Calculated properties

Task: estimate the DFT (PBEsol) result for 4H-barium manganite (remark: not the ground state).
Answer: lattice constant a 5.616 Å, lattice constant c 9.183 Å, density 6.363 g/cm³, mean distance to the nearest neighbour 2.089 Å, shortest distance from Mn to its first shell of neighbours 1.899 Å and longest distance from Mn to its first shell of neighbours 1.924 Å
Measurements on it find a = 5.683, c = 9.356 Å (4H hexagonal, powder, X-ray diffraction). Measurements on BaMnO3 (β, hexagonal, P63/mmc) find a density of 6.11 g/cm³ (X-ray density).

Q: What does DFT (PBEsol) give for ordered In$_{0.5}$Al$_{0.5}$P (P3m1) (under biaxial strain of +1% in the (11$\bar{2}$0) plane)?
A: The lattice constant a is 4.022 Å, the lattice constant c is 6.652 Å, the density is 3.661 g/cm³, the mean distance to the nearest neighbour is 2.423 Å, the shortest distance from Al to its first shell of neighbours is 2.380 Å and the longest distance from Al to its first shell of neighbours is 2.435 Å.

Task: estimate the DFT (r2SCAN) result for Ag$_{3}$Cu$_{3}$Sn$_{2}$ (P$\bar{6}$m2).
Answer: lattice constant a 5.843 Å, lattice constant c 4.490 Å, density 9.404 g/cm³ and mean distance to the nearest neighbour 2.791 Å

Q: What does DFT (PBE) give for monoclinic Li2ZrO3 (C2/c) (-0.5% biaxial strain in the (001) plane)?
A: The lattice constant a is 5.427 Å, the lattice constant b is 9.030 Å, the lattice constant c is 5.454 Å, the density is 4.117 g/cm³, the mean distance to the nearest neighbour is 2.080 Å and the shortest distance from Li to its first shell of neighbours is 2.054 Å.
Experimentally, Li2ZrO3 (C2/c) has a = 5.427, b = 9.031, c = 5.423 Å (powder X-ray diffraction, on the paper's own axes). Experimentally, unstrained Li2ZrO3 (C2/c) has a density of 4150 kg/m³ (298 K, theoretical density).

Task: estimate the DFT (r2SCAN) result for ordered Hg$_{0.5}$Zn$_{0.5}$S (P3m1) (at a pressure of 2 GPa).
Answer: lattice constant a 3.926 Å, lattice constant c 19.75 Å, density 6.237 g/cm³, mean distance to the nearest neighbour 2.374 Å, shortest distance from Zn to its first shell of neighbours 2.294 Å and longest distance from Zn to its first shell of neighbours 2.374 Å

Task: estimate the DFT (PBE) result for L21 MnNi$_{2}$Sn.
Answer: lattice constant a 6.058 Å, density 8.693 g/cm³ and mean distance to the nearest neighbour 2.623 Å
In the lab, it shows a = 6.048 Å (L2_1 (Heusler)).

Task: estimate the DFT (PBEsol) result for ScGaO3 (C2/m) (-1% uniaxial strain along [100]).
Answer: lattice constant a 12.67 Å, lattice constant b 3.173 Å, lattice constant c 5.959 Å, density 4.615 g/cm³, mean distance to the nearest neighbour 1.888 Å and shortest distance from O to its first shell of neighbours 1.836 Å

Task: estimate the DFT (PBEsol) result for Cu2ZnSnSSe3 (Cm) (+3% biaxial strain in the (001) plane).
Answer: lattice constant a 8.115 Å, lattice constant b 8.169 Å, lattice constant c 6.730 Å, density 5.404 g/cm³, mean distance to the nearest neighbour 2.363 Å and shortest distance from Sn to its first shell of neighbours 2.494 Å